Simulation summary

Formula & Space group & Method & Volume per atom [A^3/atom] & experiment \\
\hline
orthorhombic RhGe & - & DFT (r2SCAN) & 15 & volume = 15.01 Å³/atom (diffraction) \\
Sc$_8$As$_3$PS$_3$ & R$\bar{3}$m & DFT (r2SCAN) & 20 & - \\
GaCs$_3$Se$_3$ & C2/m & r²SCAN+rVV10 & 38 & - \\
SmPr$_2$CeN$_4$ & P2/m & DFT (r2SCAN) & 17 & - \\
Li4CeSc3S8 & R-3m & DFT (r2SCAN) & 19 & - \\
RhNb & Amm2 & DFT (r2SCAN) & 16 & RhNb (P4/mmm): volume = 15.38 Å³/atom (diffraction) \\
La2Pd4AuP3 & P-4m2 & DFT (r2SCAN) & 19 & - \\
SnRuCeH$_2$ & P6$_3$/mmc & DFT (r2SCAN) & 15 & - \\